Formula & Symmetry & System & Method & Remark & Result & observed \\
\hline
Ba3FeW2O12 & C2/c & - & r²SCAN & - & density 5.76 g/cc; decomposition energy (negative if stable) 17 meV atom⁻¹; atomisation energy per atom 5.91 eV atom⁻¹ & - \\
Mg4As2O & R-3 & - & r2SCAN+rVV10 & - & mean atomic volume 20.2 Å³ per atom & - \\
K2BiNbO6 & R-3 & - & r²SCAN & - & formation enthalpy -2.01 eV atom⁻¹ & - \\
Te3SO12 & P21 & - & r2SCAN+D4 & - & formation enthalpy -1.02 eV atom⁻¹ & - \\
AgCu2SbS4 & I-4 & - & HSE06+D3 & - & computed bandgap 0.85 eV & - \\
MgCuGaSn3As6 & P-42m & - & r2SCAN+rVV10 & - & mean atomic volume 25.4 Å³ per atom & - \\
Ti2W3N6 & P63/mcm & - & r²SCAN & - & mean atomic volume 10.3 Å³ per atom & - \\
Co2O3 (001) & I4_1/amd & - & r2SCAN+U & with the H2O split & adsorption energy of H2O at a cation site -0.86 eV; cation-site adsorption energy of H2O relative to that of NH3 0.37 eV & - \\
TiGe23N32 & C2/m & - & r2SCANh & - & mean atomic volume 9.8 Å³ per atom & - \\
BaB4N5H & Pnma & - & r²SCAN & - & mean atomic volume 13.0 Å³ per atom & - \\
Ba3AlTa2NbO12 & C2/m & - & HSE06 & - & mean atomic volume 13.4 Å³ per atom & - \\
TlBa24N8F23 & Cm & - & r2SCANh & the magnetic order is undecided & magnetic moment per atom 0.04 μ_B/atom & - \\
CsAl2Ti2F15 & C2 & - & HSE06 & - & computed bandgap 7.16 eV & - \\
Ra3ZnTe4 & Pnma & neutral zinc vacancy & r2SCAN+rVV10 & - & change in total supercell magnetisation on introducing a vacancy 0.00 Bohr magnetons & - \\
LiCoP & P4/nmm & - & r²SCAN & - & compression modulus 75 GPa & - \\
MgW4O12 & P1 & - & r2SCAN+U & - & first-step weight loss due to O2 release 3.4 % & - \\
H4Si3O4 & I-42d & - & r2SCAN+D4 & - & formation enthalpy -1.60 eV atom⁻¹ & - \\
LaNiIn & P-62m & - & r²SCAN & - & formation enthalpy -0.50 eV atom⁻¹ & - \\
Ta3GaGe5 (131) & C2 & - & r²SCAN & - & surface energy 1.67 J m-2 & - \\
BaCu16Hg7Ge8S32 & P-42m & - & r2SCANh & - & computed bandgap 0.96 eV & - \\
rock-salt CaTe & Fm-3m & - & HSE06 & - & computed bandgap 2.33 eV & optical gap 4.1 eV \\
Sr2ZrGe4O12 & P4/nbm & - & r²SCAN & - & formation enthalpy -2.44 eV atom⁻¹ & - \\
Nb2SiB2 (001) & Pmmn & - & r²SCAN & on (001), next to Si & r2SCAN dissociative adsorption energy of H2O (adjacent fragments) -1.38 eV & - \\
Al5Cr2V5O18 (001) & P-1 & - & r²SCAN & - & surface energy 1.56 J m-2 & - \\
Ag7Nb8O24 & R3 & - & r²SCAN & - & density 5.88 g/cc; decomposition energy (negative if stable) 34 meV atom⁻¹; atomisation energy per atom 5.69 eV atom⁻¹; DOS at the Fermi level 0.40 per eV per atom & - \\
BaHfN2 & P4/nmm & - & G₀W₀@r2SCAN & - & computed G0W0 band gap 2.48 eV & band gap 2.17 eV (polycrystal, optical absorption edge) \\
Ti2W & P-3m1 & non-spin-polarized & r²SCAN & - & mean atomic volume 16.3 Å³ per atom & - \\
Ga5O7(OH) & P6_3mc & - & r²SCAN & - & mean atomic volume 9.5 Å³ per atom & - \\
Ga5O6N & C2/m & gap: G0W0, wavelength: 589, thickness: 500 & r2SCAN+rVV10 with independent particles and G0W0's gap, where absorption reaches 1 per μm & by direct transitions alone, 0.13 eV above the indirect gap & threshold energy hν for an absorption coefficient of 1 per micron 4.41 eV & - \\
CsSc16Hf6Te36 & P2/m & - & r2SCAN+rVV10 & - & density 5.51 g/cc; decomposition energy (negative if stable) 28 meV atom⁻¹; atomisation energy per atom 4.65 eV atom⁻¹; DOS at the Fermi level 0.16 per eV per atom & - \\
NaSc2Mg2B6 & P-6m2 & - & r²SCAN & - & magnetic moment per atom 0.00 μ_B/atom & - \\
LiCa3CoO6 & R-3c & - & r²SCAN & - & highest magnetic moment on any atom 1.40 Bohr magnetons; saturation magnetic polarisation Js 0.19 T; energy by which FM order is favored over the best competing order 3.7 meV per magnetic atom & - \\